Computed values

We ran GGA-PBEsol on vacancy-ordered double perovskite Rb2MoBr6 and found that its volume is 31.2 Å³ per atom.
When Nb5Co2 (space group I4/mmm) is calculated with HSE, the volume is 15.6 Å³ per atom.
When Ga3AlSbAs3 (space group P3m1) is calculated with PET-OMat-S (machine-learned potential), the volume is 25.2 Å³ per atom.
We ran r2SCAN+D3(BJ) on C16H12Se2 (space group P21) and found that its volume is 10.8 Å³ per atom.
When C3ClN (space group P21/m) (pressurized to 1.5 GPa) is calculated with HSE06+D3, the volume is 16.5 Å³ per atom.
We ran GGA-PBEsol on Rb2UBr6 (space group Fm-3m) ((001)-plane biaxial strain: +4.5%) and found that its volume is 36.8 Å³ per atom.
We ran GGA-PBEsol on TaRuPd4 (space group F-43m) and found that its volume is 15.2 Å³ per atom.
We ran GGA-PBEsol on SrTiO3 (space group P4mm) and found that its volume is 11.8 Å³ per atom. In the lab, SrTiO3 (Pm-3m) shows a volume of 11.91 Å³/atom (diffraction).
When Ta3WTi2C6 (space group P-3m1) is calculated with vdW-DF3-opt1, the volume is 10.6 Å³ per atom.
We ran PBE0 on BeSe2 (space group Pnnm) (pressurized to 6 GPa) and found that its volume is 16.3 Å³ per atom.
When anatase HfO2 is calculated with GGA-PBEsol, the volume is 13.8 Å³ per atom. In experiments on HfO2 (P21/c), the volume is 11.53 Å³/atom (diffraction).
When C6Al2Cl10N2S4 (space group P-1) (uniaxial strain ∥ [001]: -2%) is calculated with r2SCAN+D4, the volume is 22.0 Å³ per atom. Experimentally, unstrained C6Al2Cl10N2S4 (P-1) has a volume of 22.63 Å³/atom (293 K, diffraction).
We ran r²SCAN on ZrRhAu (space group I4mm) and found that its volume is 17.6 Å³ per atom.
We ran PET-OMat-S (machine-learned potential) on Mn3Ge (space group Pm-3m) (uniaxial strain ∥ [001]: -1.5%) and found that its volume is 12.2 Å³ per atom.
When Ru4FeAl3 (space group P4/mmm) (uniaxial strain ∥ [001]: -2.25%) is calculated with GGA-PBEsol, the volume is 12.8 Å³ per atom.
We ran rev-vdW-DF2 on SO3 (space group P-421c) (pressurized to 3 GPa) and found that its volume is 11.9 Å³ per atom. In experiments on SO3 (Pna21) at ambient pressure, the volume is 14.34 Å³/atom (diffraction).
We ran r2SCAN+rVV10 on NiPd4In (space group Cmmm) and found that its volume is 14.8 Å³ per atom.
We ran HSE06+D3 on C22H18B2 (space group P21/c) (at 2 GPa) and found that its volume is 8.2 Å³ per atom. In experiments on C22H18B2 (P21/c) at ambient pressure, the volume is 9.31 Å³/atom (108 K, diffraction).
When Cu2In3Sn2 (space group C2/m) is calculated with HSE12, the volume is 21.8 Å³ per atom.
When Mn8Zn (space group I4/mmm) is calculated with GGA-PBEsol, the volume is 10.8 Å³ per atom.
We ran SevenNet-l3i5+D3(BJ) (machine-learned potential) on Pb2ZrSnO6 (space group Pmm2) and found that its volume is 14.5 Å³ per atom.
When CoPtPdNi5 (space group P4/mmm) (+1% uniaxial strain along [110]) is calculated with GGA-PBEsol, the volume is 11.7 Å³ per atom.
We ran r²SCAN on Pd6Cu2B (space group Fm-3m) ((001)-plane biaxial strain: +1%) and found that its volume is 13.9 Å³ per atom.
We ran GGA-PBEsol on Rh5Al3 (space group Cmmm) ((010)-plane biaxial strain: +1%) and found that its volume is 13.5 Å³ per atom.